Calculated properties

PET-OMat-S (machine-learned potential) predicts that Cs2 Hg1 S4 Sn1 (space group C2) (remark: without LO-TO splitting) has a top optical phonon of 341 cm-1. HSE06+D3 gives platinum dioxide (space group R-3m) a computed smallest direct gap of 3.705 eV. PBEsol gives Hg2Zn3S3Se2 (space group R3m) a lowest optical phonon at the zone centre (negative if imaginary) of 20.84 cm⁻¹. revTPSS predicts that Na2 S4 Sb1 Sc1 (space group P2/m) (remark: doubtful) has a hole mass (harmonic mean over directions) of 0.412 m_e. HSE06 gives Cd1 Ga4 O8 Zn1 (space group C2/m) (under +3.6% shear between [001] and [010]) a computed band gap of 2.68 eV. r2SCAN gives Mn2 V1 (space group C2/m) (remark: doubtful) a density of 6.318 g/cm³, a mean distance to the nearest neighbour of 2.553 Å, a lattice constant a of 9.100 Å, a lattice constant b of 4.254 Å, a lattice constant c of 5.249 Å and a β of the conventional cell of 123.7 °. PET-OMat-S (machine-learned potential) predicts that Cd1 Cs1 Cu1 Te2 (space group Cmme) has a lowest optical phonon at the zone centre (negative if imaginary) of -34.40 cm⁻¹. PBEsol predicts that Au1 Nb6 Pd1 (space group Pm-3) has an energy of formation of -0.15 eV/atom. r2SCAN gives Ag3 K2 Rb1 Sb2 (space group R-3m) a computed band gap of 1.45 eV. r2SCAN predicts that Ir1 Si1 Zr1 (space group Pnma) has a density of 10.73 g/cm³, a mean distance to the nearest neighbour of 2.568 Å, a lattice constant a of 6.570 Å, a lattice constant b of 3.965 Å, a lattice constant c of 7.399 Å and a mean distance from the Ir site to its 4 nearest neighbours of 2.463 Å. In experiments on it, a = 6.557, b = 3.942, c = 7.413 Å (orthorhombic Co2Si-type, Pnma setting, powder X-ray diffraction, on the paper's own axes). PBEsol gives beryllium telluride (space group P42/mnm) an energy relative to the wurtzite structure of 66.90 meV/atom. HSE06 predicts that Al2 In3 P4 Sb1 (space group Imm2) has a computed band gap of 1.19 eV. HSE06 gives Cd4 Mg2 Se5 Te1 (space group P3m1) a volume of 29.2 Å³/atom. PBEsol predicts that cesium dichlorobromide (space group R-3m) has an energy of formation of -1.20 eV/atom. r2SCAN gives Br1 Cl3 Cs2 I2 Sn1 (space group Fmm2) (biaxially strained by +3% in the (100) plane) a lowest optical phonon at the zone centre (negative if imaginary) of 11.89 cm⁻¹, a mean electronic relative permittivity of 3.250 and a long-wavelength refractive index (mean over directions) of 1.803. HSE12s gives Cu1 In1 Pd2 (space group P4/mmm) a density of states within about 0.2 eV of the Fermi level of 0.163 states/eV per atom and a mean Fermi velocity of 9.383 10⁵ m/s. HSE06 predicts that F4 Fe1 Li1 (space group Cmmm) (+0.8% axial strain in the [100] direction) has a volume of 11.1 Å³/atom. r2SCAN+D4 predicts that CaAs2N4 (space group Cc) (remark: doubtful) has a hole mass (harmonic mean over directions) of 1.277 m_e. r2SCAN predicts that Lu2S2Se (space group Immm) (remark: without LO-TO splitting) has a top optical phonon of 323 cm-1. PET-OMat-S (machine-learned potential) gives Ba1 Cu1 Se3 Y1 (space group Cmcm) an energy of formation of -1.59 eV/atom. WC gives Cl1 O3 Tl1 (space group R3m) a volume of 16.4 Å³/atom. HSEsol+SOC predicts that Ba1 La1 Te2 (space group R-3m) (+2% biaxial strain in (0001), no Poisson relaxation) has a density of states within about 0.2 eV of the Fermi level of 0.429 states/eV per atom, a mean Fermi velocity of 6.016 10⁵ m/s, an energy relative to the unstrained cell of 8.884 meV/atom and a mean in-plane stress, positive in tension of 1.839 GPa. PBEsol gives Al1 Ta1 (space group I41/amd) a volume of 16.5 Å³/atom. PBEsol gives Au1 Ba1 In1 Pt1 (space group R3m) an energy of formation of -0.60 eV/atom. SevenNet-0 (machine-learned potential) predicts that As1 Pd5 Pt1 (space group P4/mmm) has a bulk modulus of 160 GPa. PBEsol predicts that Al1 As1 Ga1 N1 (space group R3m) has a density of states within about 0.2 eV of the Fermi level of 0.147 states/eV per atom. WC predicts that TaNbCo2Si2 (space group P-4m2) (+1.5% biaxial strain in the (001) plane, other dimensions held) has an energy relative to the unstrained cell of 9.749 meV/atom and a mean in-plane stress, positive in tension of 6.970 GPa. HSE06 predicts that Ga4 Se3 Te3 (space group P1) has a highest zone-centre vibration of the computed cell of 275.7 cm⁻¹ and an energy of mixing from Ga2Se3 and Ga2Te3 in the Cc structure of 4.481 meV/atom. r2SCAN predicts that Al4 P3 Sb1 (space group Amm2) (-3.6% axial strain in the [100] direction) has a lattice constant a of 3.847 Å, a lattice constant b of 8.004 Å, a lattice constant c of 11.48 Å, a density of 3.031 g/cm³, a mean distance to the nearest neighbour of 2.394 Å and a shortest distance from P to its first shell of neighbours of 2.355 Å. PBEsol predicts that CdSnSe2 (space group P4/mmm) has a longitudinal speed of sound in a polycrystal of 3.881 km/s, a transverse speed of sound in a polycrystal of 2.053 km/s and an elastic Debye temperature of 236.1 K. PBEsol+SOC gives Hf1 Mn2 Ta1 (space group P4/mmm) a density of states within about 0.4 eV of the Fermi level of 0.891 states/eV per atom, a largest spin moment on one atom of 0.303 μB and a largest orbital moment on one atom, in size of 0.010 μB. PBEsol gives potassium azide (space group R-3m) (under +2.25% shear between [1-100] and [11-20]) an energy relative to the unstrained cell of 0.190 meV/atom and a shear stress of 0.134 GPa.